{"formula": "C14 Mn2Sc", "xc": "rVV10", "spin moment of Mn [μB]": 1.30}
{"formula": "Heusler AlMn2V", "sg": "Fm-3m", "xc": "B3LYP", "spin moment of Mn [μB]": 3.71, "spin moment of V [μB]": 2.38, "experiment": "ordered moment 1.5 μB (for Mn, give or take 0.3, by neutron diffraction), ordered moment 0.9 μB (for V, by neutron diffraction)"}
{"formula": "CdI2-type I2Mn", "xc": "DFT (PBEsol)", "spin moment of Mn [μB]": 4.34, "experiment": "ordered moment 4.6 μB (hexagonal, for Mn, neutron diffraction)"}
{"formula": "Mn2ZnAs2", "sg": "P-3m1", "xc": "SCAN", "spin moment of Mn [μB]": 3.62}
{"formula": "Mn2SiO4", "sg": "Pnma", "xc": "DFT (PBE)", "spin moment of Mn [μB]": 4.13, "experiment": "ordered moment 2.56 μB (tephroite, single crystal, for Mn, 20 K, M1 site, antiferromagnetic component, in applied magnetic field, polarized neutron diffraction)"}
{"formula": "BaMnF4", "sg": "Cmc21", "xc": "revPBE+D3", "spin moment of Mn [μB]": 4.13, "experiment": "ordered moment 4.8 μB (for Mn, neutron diffraction)"}
{"formula": "BiMnO3", "sg": "C2/c", "xc": "r²SCAN+U", "spin moment of Mn [μB]": 3.42, "experiment": "BiMnO3 (monoclinic perovskite, C2): ordered moment 3.2 μB (for Mn, 20 K, neutron powder diffraction)"}
{"formula": "manganosite (MnO)", "xc": "vdW-DF-cx", "spin moment of Mn [μB]": 4.01, "experiment": "ordered moment 4.892 μB (rocksalt with rhombohedral distortion below the Neel temperature, for Mn)"}